{"formula": "Zr4CN3", "sg": "Pmmm", "case": "neutral missing nitrogen atom (site 1 of 2), 32-atom cell, from the pure elements", "xc": "DFT (PBE)", "defect formation energy [eV]": 2.9}
{"formula": "HgZnSeTe(11-20) surface", "sg": "R3m", "case": "8.5 Å film", "xc": "DFT-LDA", "mean nearest-neighbour distance [Å]": 2.503, "height difference between the highest and lowest nuclei in the film [Å]": 7.463, "closest atom–atom distance [Å]": 2.388}
{"formula": "MgCdZnO3", "sg": "Imm2", "xc": "DFT (PBEsol)", "computed band gap Eg [eV]": 0.7}
{"formula": "Fe2SeTe(100) surface", "sg": "Pmmn", "case": "7.8 Å film", "xc": "DFT-LDA", "density of states within about 0.2 eV of the Fermi energy [states/eV per atom]": 1.068, "spin polarization near EF [%]": -36.30, "largest local magnetic moment (spin contribution) [μ_B]": 1.061}
{"formula": "ZrN(10-10) surface", "sg": "P63/mmc", "case": "11.1 Å film", "xc": "DFT (PBEsol)", "density of states within about 0.2 eV of the Fermi energy [states/eV per atom]": 0.389}
{"formula": "FeNiB2(100) surface", "sg": "Pmn21", "case": "6.1 Å film", "xc": "DFT (PBE)", "remark": "doubtful", "mean nearest-neighbour distance [Å]": 1.930, "height difference between the highest and lowest nuclei in the film [Å]": 4.659, "closest atom–atom distance [Å]": 1.787}
{"formula": "RbK3Hg2O4", "sg": "Amm2", "xc": "MACE-MPA-0 (machine-learned potential)", "ΔEf [eV atom⁻¹]": -1.2}
{"formula": "ZrSnS4(110) surface", "sg": "Imma", "case": "5.1 Å film", "xc": "DFT (PBEsol)", "E_vac − E_VBM [eV]": 6.0}
{"formula": "TaW2(100) surface", "sg": "Fmmm", "case": "4.8 Å film", "xc": "DFT (PBE)", "remark": "doubtful: the cells may differ in a second way, such as a distortion that only some of them made, so their differences needn't come from the stated change", "electron work function [eV]": 4.0}
{"formula": "ZnAl2S4", "sg": "I-4", "case": "Ge substituting for Al (site 1 of 2), 10% Ge", "xc": "r2SCAN+D3(BJ)", "net spin magnetic moment per cell [μ_B]": 1, "largest local magnetic moment (spin contribution) [μ_B]": 0.192}
{"formula": "wurtzite CdTe", "sg": "P63mc", "case": "substitutional phosphorus on the tellurium site, 1 in 18", "xc": "DFT (r2SCAN)", "lattice parameter a [Å]": 4.599, "c [Å]": 7.558, "average of the 4 shortest interatomic distances from the doping site [Å]": 2.516, "atomic volume change ΔΩ/Ω0 [%]": -1.927}
{"formula": "zinc-blende GaAs(110) surface", "case": "22.0 Å film", "measured": "electron affinity = 4.07 eV (single crystal, (110) face, photoelectric threshold minus gap)", "xc": "HSE06@PBE", "E_vac − E_CBM [eV]": 3.8}
{"formula": "diamond cubic Si(001) surface", "case": "5.5 Å film, hydrogen-capped", "measured": "Si (Fd-3m): band gap = 1.14 eV (undoped)", "xc": "DFT (PBE)", "computed band gap Eg [eV]": 2.0}
{"formula": "Cd2SeTe(11-20) surface", "sg": "P3m1", "case": "4.5 Å film", "xc": "hybrid DFT (HSE06)", "computed band gap Eg [eV]": 2.9}
{"formula": "layered Li2MnO3", "case": "neutral manganese on the lithium site (site 2 of 3), 36-atom cell, from the pure elements", "xc": "DFT (r2SCAN)", "remark": "doubtful: it includes the strain energy of another functional's geometry", "defect formation energy [eV]": 1.9}
{"formula": "MoSi4C5", "sg": "P3m1", "case": "neutral missing carbon atom (site 5 of 5), 40-atom cell, from the pure elements", "xc": "MACE-MPA-0 (machine-learned potential)", "defect formation energy [eV]": 0.8}
{"formula": "CdMgS2(11-20) surface", "sg": "P3m1", "case": "8.2 Å film", "xc": "SCAN", "remark": "doubtful: it includes the strain energy of another functional's geometry", "surface energy γ [J/m²]": 0.5}
{"formula": "AlB5N3P3", "sg": "Cm", "case": "neutral missing boron atom (site 5 of 5), 36-atom cell, from the pure elements", "xc": "PBE+D3(BJ)", "defect formation energy [eV]": 1.6}
{"formula": "CoAuC2Se2(010) surface", "sg": "Pc", "case": "11.3 Å film", "xc": "r2SCAN+rVV10", "remark": "doubtful: it includes the strain energy of another functional's geometry", "surface energy γ [J/m²]": 0.5}
{"formula": "CdSe", "case": "(10-10) surface slab, about 15 Å thick, with S for the outermost Se", "xc": "RPBE", "E_vac − E_VBM [eV]": 5.8}
{"formula": "Mo3MnAl2(110) surface", "sg": "P4mm", "case": "4.4 Å film", "xc": "DFT (PBEsol)", "remark": "doubtful", "surface energy γ [J/m²]": 2.3}
{"formula": "W2Mo2S7Te", "sg": "Cm", "case": "neutral missing sulfur atom (site 2 of 7), 24-atom cell, from the pure elements", "xc": "r2SCAN+SOC", "remark": "doubtful: it includes the strain energy of another functional's geometry", "defect formation energy [eV]": 3.4}
{"formula": "Ga2AlP2Sb(11-20) surface", "sg": "P3m1", "case": "6.1 Å film", "xc": "PW91", "E_vac − E_VBM [eV]": 5.0}
{"formula": "beta-Na3SbS4", "measured": "Na3SbS4 (P-421c): volume = 23.39 Å³/atom (diffraction)", "xc": "PET-OMat-S (machine-learned potential)", "atomic volume [Å³ per atom]": 24}
{"formula": "Ag4In3Sn", "sg": "Pmm2", "xc": "DFT (r2SCAN)", "density of states within about 0.4 eV of the Fermi energy [states/eV per atom]": 0.321}
{"formula": "Cs2PdHgCl6", "sg": "I4/mmm", "xc": "SevenNet-0 (machine-learned potential)", "ΔEf [eV atom⁻¹]": -1.2}
{"formula": "TiCrS2(10-10) surface", "sg": "P-3m1", "case": "5.9 Å film", "xc": "DFT (PBE)", "net magnetic moment μ [Bohr magnetons per atom]": 1.0}
{"formula": "CoAgAs4", "sg": "P21/c", "case": "neutral missing silver atom, 24-atom cell, from the pure elements", "xc": "MACE-MPA-0 (machine-learned potential)", "defect formation energy [eV]": 0.0}
{"formula": "B1 PbTe(110) surface", "case": "4.6 Å film", "measured": "PbTe (Fm-3m): electron affinity = 4.6 eV (photoemission)", "xc": "HSE06@PBE", "E_vac − E_CBM [eV]": 3.3}
{"formula": "AlScGaN3", "sg": "I4mm", "case": "(110) surface, 6.5 Å film", "xc": "PW91", "E_vac − E_VBM [eV]": 4.3}
{"formula": "ZrMoN2", "sg": "P-6m2", "case": "(11-20) surface, 8.8 Å film", "xc": "DFT (PBEsol)", "surface energy γ [J/m²]": 2.3}
{"formula": "Ge2SSe", "sg": "Pmn21", "case": "under +2.4% of biaxial strain in the (010) plane (on the ordered crystal's own axes)", "measured": "unstrained Ge2SSe (alloy, Pnma): band gap = 1.38 eV (polarised absorption and photoreflectance)", "xc": "vdW-DF2", "remark": "doubtful: it relaxed to a cell whose proportions differ from the given one's by over 8%", "computed largest energy gap near the Fermi level [eV]": 0.804, "computed energy of the lowest unoccupied state relative to the highest occupied state [eV]": 0.804}